Computed values

monoclinic Mg$_{5}$ZnS$_{6}$ (C2/m, #12) was studied in PBEsol, where its energy of formation equals -1.33 eV/atom.

Within r2SCAN, Na2TaVO6 (P4/mmm) is found to have a largest spin moment on one atom of 0.000 μB.

Within MACE-MPA-0 (machine-learned potential), tetragonal Pb$_{3}$ZrTi$_{2}$O$_{9}$ (P4mm, #99) is found to have a volume of 14.7 Å³/atom.

monoclinic ordered Sn$_{0.5}$Si$_{0.5}$O$_{2}$ (P2, #3) (-4.5% uniaxial strain along [010], other dimensions held) was studied in PBE0@PBE, where its theoretical smallest direct gap equals 4.718 eV.

A sheet of ordered Hf$_{0.5}$Ti$_{0.5}$S$_{3}$ (+1% biaxial strain in its plane) was studied in r2SCAN, where its theoretical smallest direct gap equals 0.927 eV.

Within LDA, orthorhombic W$_{2}$MoO$_{9}$ (Cmmm, #65) (remark: doubtful: the gap is so narrow that the bands may be crossed or inverted) is found to have a theoretical smallest direct gap of 0.743 eV.

Experiment gives unstrained SnS (Pnma) a volume of 24.19 Å³/atom (diffraction). orthorhombic SnS (tin monosulfide) (Pnma, #62) (+1.5% biaxial strain in the (100) plane) was studied in PET-MAD-S 1.6 (machine-learned potential), where its volume equals 25.8 Å³/atom.

tetragonal Pb$_{3}$C$_{2}$Ge (I-4m2, #119) was studied in PET-MAD-S 1.6 (machine-learned potential), where its energy of formation equals 1.12 eV/atom.

Cs2ScInF6 (Fm-3m) was studied in PET-MAD-S 1.6 (machine-learned potential), where its volume equals 20.3 Å³/atom.

InGaSeTe (P4mm) was studied in r2SCAN, where its mean Fermi velocity equals 8.622 10⁵ m/s.

rhombohedral PbSiF$_{6}$ (lead fluorosilicate) (R-3, #148) (+1% biaxial strain in the (10-10) plane, other dimensions held) was studied in LDA, where its energy relative to the unstrained cell equals 0.383 meV/atom and its mean in-plane stress, positive in tension equals 0.740 GPa.

tetragonal MoGaAs (I4mm, #107) (+0.8% biaxial strain in the (110) plane) was studied in LDA, where its volume equals 14.8 Å³/atom.

As measured, unstrained HfO2 (phase not stated) has a band gap of 5.78 eV. Within PBEsol, orthorhombic-I hafnium oxide (+1.6% biaxial strain in the (001) plane, other dimensions held) is found to have a theoretical band gap of 3.91 eV.

rhombohedral Ta$_{4}$OsFe$_{2}$Ir (R-3m, #166) (-2.4% uniaxial strain along [0001]) was studied in PBE, where its density of states within about 0.2 eV of the Fermi level equals 0.825 states/eV per atom, its spin polarisation near the Fermi level equals 28.17 %, its largest spin moment on one atom equals 1.781 μB, its energy relative to the unstrained cell equals 6.739 meV/atom and its uniaxial stress, positive in tension equals -6.016 GPa.

CaF2-type nickel disilicide was studied in AM05, where its density of states within about 0.2 eV of the Fermi level equals 0.296 states/eV per atom and its mean Fermi velocity equals 6.552 10⁵ m/s.

tetragonal VWO$_{5}$ (I4mm, #107) (at 9 GPa) was studied in MACE-MPA-0 (machine-learned potential), where its volume equals 16.1 Å³/atom.

cubic ScPb$_{2}$PS$_{6}$ (Fm-3m, #225) was studied in r2SCAN, where its density of states within about 0.2 eV of the Fermi level equals 0.392 states/eV per atom.

Li2AuSn (F-43m) was studied in PBEsol, where its elastic constant C44 equals 53.31 GPa and its Poisson's ratio (Hill average) equals 0.311.

Within LDA, monoclinic ordered Sc$_{0.5}$Ga$_{0.5}$N (Cm, #8) is found to have a hole mass (harmonic mean over directions) of 0.520 m_e.

YAlN2 (P3m1) was studied in r2SCAN, where its hole mass (harmonic mean over directions) equals 1.729 m_e.

Within WC, orthorhombic Sr$_{3}$As$_{4}$ (Fdd2, #43) (on the lattice of Sr3P4) is found to have a theoretical smallest direct gap of 0.743 eV.

LiPd2Sn (Fm-3m) was studied in PET-OMat-S (machine-learned potential), where its shear modulus (Hill average) equals 17.69 GPa, its Young's modulus (Hill average) equals 50.25 GPa, its elastic constant C11 equals 107.8 GPa, its elastic constant C12 equals 104.6 GPa, its elastic constant C44 equals 51.61 GPa and its Poisson's ratio (Hill average) equals 0.421.

In experiments on unstrained MnSe (P63mc), the volume is 24.70 Å³/atom (diffraction). Within PBE, NiAs-type MnSe (P63/mmc) (-1% biaxial strain in the (0001) plane) is found to have a volume of 18.8 Å³/atom.

Experiment gives unstrained B (R-3m) a volume of 7.32 Å³/atom (diffraction). α-boron (R-3m, #166) (-3% uniaxial strain along [1-100]) was studied in PET-MAD-S 1.6 (machine-learned potential), where its volume equals 7.0 Å³/atom.